[r2SCAN meta-GGA] La2O2(SO4) (C2/c): ΔE_f = -3.0 eV per atom
[r2SCAN+U+rVV10] MnTl2Br5 (P3, No. 143): V/N = 35 Å^3/atom
[r2SCAN+D3] ZrSc2S5 (C2/m, No. 12): magnetization M = 0.0 Bohr magnetons per atom
[r2SCAN+rVV10] K2Ru3BeP4 (C222): calculated band gap = 0.0 eV
[r2SCAN meta-GGA] K7Mn2O6I3 (Cm): magnetization M = 0.0 Bohr magnetons per atom
[DD-r2SCANH with spin-orbit coupling] demicheleite-(Cl) (BiSCl) (Pnma): calculated band gap = 2.2 eV [expt.: band gap 1.89 eV (experimental value quoted from Springer Materials)]
[r2SCAN+rVV10] Ta5Ti4C8F2 (P-3m1, No. 164): V/N = 11 Å^3/atom
[r2SCAN meta-GGA] Rb2AgC3 (R3m): magnetization M = 0.0 Bohr magnetons per atom
[r2SCAN meta-GGA] FeCaSiB3 (I4/mmm, No. 139): calculated band gap = 0.0 eV
[r2SCAN meta-GGA] Zn2MgLa (Cmcm, No. 63): volumetric mass density = 5.30 g/cc, formation energy ΔE_cp relative to the most competing phases = 40 meV per atom, energy of cohesion = 2.45 eV per atom, DOS(E_F) = 0.78 per eV per atom
[r2SCAN+U] Co2Rb5F12 (P4/m, No. 83): ΔE_f = -2.6 eV per atom
[HSE06 hybrid DFT] Gd4C2H2Se (R-3m): calculated band gap = 0.3 eV
[r2SCAN meta-GGA] Cr3CsAs3 (P21/m, No. 11): ΔE_f = -0.3 eV per atom
[r2SCAN meta-GGA] Zr3Y4O12 (P-1, No. 2): V/N = 13 Å^3/atom
[r2SCAN meta-GGA] CrFe2Ge2Sb (Amm2): maximum magnetic moment on an individual atom = 2.32 μB, saturation magnetisation μ_0M_s = 0.77 T, abs(P(E_F)) = 10 %, min(E_non-FM) − E_FM = 26.4 meV per magnetic atom
[r2SCAN+rVV10] CaBr2 (C2/c, No. 15): low-frequency dielectric constant = 6
[GGA-PBE] FeY2LiO6 (P21/c, No. 14): maximum magnetic moment on an individual atom = 2.18 μB, saturation magnetisation μ_0M_s = 0.00 T, min(E_non-FM) − E_FM = -10 meV per magnetic atom
[r2SCAN+D4] Nb2B3Br15 (P3): calculated band gap = 0.6 eV
[r2SCAN meta-GGA] Sn3PdRu5Mg3 (I-4m2, No. 119): magnetization M = 0.0 Bohr magnetons per atom
[GGA-PBE] Mn2ZnF6 (C2/m, No. 12): magnetization M = 0.6 Bohr magnetons per atom
[r2SCAN+D4] PCl6I (P-421m, No. 113): magnetization M = 0.0 Bohr magnetons per atom
[r2SCAN+rVV10] HfCs4Te4 (P-43m, No. 215): magnetization M = 0.0 Bohr magnetons per atom
[HSE06 hybrid DFT] VTiZr2O8 (I-42m, No. 121): calculated minimum vertical gap between the valence and conduction bands = 2.14 eV
[r2SCAN meta-GGA] CsLiCd2Te3 (Pmm2): ΔE_f = -0.9 eV per atom